Computed values

Formula  Space group  System  expt.  Functional  Remark  Result
Al1 As1 In2 Sb2  P3m1  substitutional Mg on the In site (next to 1 As and 3 Sb), +2% biaxial strain in the (0001) plane (indexed on the ordered cell), 1 in 8  -  PBEsol  -  substitutional energy 0.14 eV
B1 O4 Sb1  I4̄  (100)-oriented surface, t_film = 12.0 Å  -  r2SCAN  -  surface energy 1.25 J/m2
CdMnCl4  -  sheet  -  PBE  -  magnetization M 0.83 μB/atom
La1 Na1 O6 Ti1 Zr1  P2/m  -  -  HSEsol  doubtful: it includes the strain energy of another functional's geometry  ΔH_mix relative to NaLaTi₂O₆ (Cmmm) and NaLaZr₂O₆ (Cmmm) 18.55 meV per atom
Ga1 In2 Sb3  Imm2  (010)-oriented surface, t_film = 20.3 Å  -  r2SCAN  -  electron affinity 4.16 eV
AIS  Pna2₁  (010)-oriented surface, t_film = 8.2 Å  -  r2SCAN  -  surface energy 0.42 J/m2
ordered Al₀.₇₅Ga₀.₂₅P  P4̄3m  -  -  PBE  -  ΔH_mix relative to AlP (F4̄3m) and GaP (F4̄3m) 2.218 meV per atom
Al8 Nb1 Ni4 Ta1 Ti2  Fmm2  -  -  PBE  -  D(E) averaged from about 0.4 eV below to about 0.4 eV above EF 0.770 states/eV per atom; ΔH_mix relative to TiTaNi₂Al₄ (Pmm2) and TiNbNi₂Al₄ (Pmm2) -0.490 meV per atom
Ge1 Lu1 O6 Sc1 Ti1  R3  -  -  optB88-vdW  -  E_form -3.18 eV per atom
Pt2 S1 Se2 Te1  -  2D form  -  PBEsol  -  lattice parameter a 3.715 Å; average nearest-neighbor distance 2.465 Å; z_max − z_min of the atomic positions 2.866 Å; average distance from S to its 3 nearest neighbors 2.392 Å; average distance from Te to its 3 nearest neighbors 2.634 Å
nickel monosulfide  P4₂/mmc  (101)-oriented surface, t_film = 14.2 Å  -  PBEsol  -  surface energy 0.65 J/m2
Bi1 Sb3 Se2 Te4  Pm  2D form, 1 monolayer  -  PET-OMAD-S+D3(BJ) (machine-learned potential)  -  E_form -0.08 eV per atom
full-Heusler MnNi₂Sb  -  -  volume = 13.50 Å³/atom (diffraction)  RPBE  -  average volume per atom 14.6 Å³ per atom
La1 Na1 Te2  R3̄m  (101̄0)-oriented surface, t_film = 6.6 Å  -  HSE06@PBE  -  calculated minimum direct band gap 2.409 eV
Hf1 O3 Sn1  R3̄  -  -  LDA  -  conduction-band effective mass 0.98 m_e
rubidium bromide  -  (001) surface slab, thickness of about 10 Å, with substitution of the outermost Rb by Ag  -  vdW-DF-C09  -  IP 6.54 eV
Li3Sb  P63/mmc  (11-20) surface, 11.4 Å film  -  PBE  doubtful: it includes the strain energy of another functional's geometry  surface energy 0.65 J/m2
Al1 Ga1 O3  R32  substitutional F on the O site (site 1 of 2), with 4.17% fluorine  Al1 Ga1 O3 (alloy, R-3c): band gap = 6.45 eV (film, XPS energy-loss onset)  PBEsol  -  calculated maximum bandgap in the neighbourhood of the Fermi energy 3.584 eV; calculated electronic gap between occupied and empty levels 0.000 eV
Al1 As1 In1 P1  R3m  (112̄0)-oriented surface, t_film = 6.1 Å  -  PBEsol  -  calculated electronic band gap 0.48 eV
Al6 As2 Ga1 In1 P6  Cm  -  -  LDA  -  ΔH_mix relative to GaAl₃P₃As (R3m) and InAl₃P₃As (R3m) -1.400 meV per atom
Nb1 O4 W1  Cm  2D form, 1 monolayer  -  LDA  -  E_vac − EF 7.49 eV
Mn1 O3 V1  R32  -  -  PET-OMat-S (machine-learned potential)  -  average volume per atom 11.0 Å³ per atom
hexagonal-diamond Ge  P63/mmc  -  -  HSEsol  -  calculated electronic band gap 0.32 eV
Ag1 Al1 Rh1 Ru1  F4̄3m  neutral Ru vacancy, 32-atom simulation cell, with respect to the elemental phases  -  PBE  -  formation enthalpy -0.67 eV
Ti1 W5  Cmmm  -  -  PBEsol  doubtful: it includes the strain energy of another functional's geometry  E_form -0.05 eV per atom
CuPt-ordered Ga2PAs  R3m  Si substituting for Ga (next to 1 As and 3 P), 25% Si  -  PBEsol  -  lattice parameter a 3.969 Å; lattice constant c 18.55 Å; mean dopant–neighbour distance over the 4 closest atoms 2.350 Å; per-atom volume change ΔV/V0 -1.151 %
B1 zinc(II) oxide  -  (110)-oriented surface, t_film = 9.2 Å  -  PBE  -  average nearest-neighbor distance 2.063 Å; film thickness t from the outermost nuclear positions 7.534 Å; separation of the closest pair of atoms 2.038 Å
Ir3 O8 Rh1  Cmmm  substitutional P on the O site (site 2 of 3), 1-in-16 replacement  -  PBE  doubtful: it includes the strain energy of another functional's geometry  substitutional energy 2.41 eV
Hf3Si2  P4/mbm  (100) surface, 10.5 Å film  -  SevenNet-0 (machine-learned potential)  -  surface energy 2.36 J/m2
TiTaAl4  Amm2  -  -  PBEsol  -  lattice parameter a 3.970 Å; length of lattice vector b 3.901 Å; lattice constant c 12.14 Å
CdI2-type ferrous bromide  -  2D form, 1 monolayer  -  RPBE  -  E_vac − EF 4.99 eV
GeSi5  P3m1  neutral Ge interstitial, 36-atom cell  -  GFN1-xTB (tight binding)  -  calculated electronic gap between occupied and empty levels 0.000 eV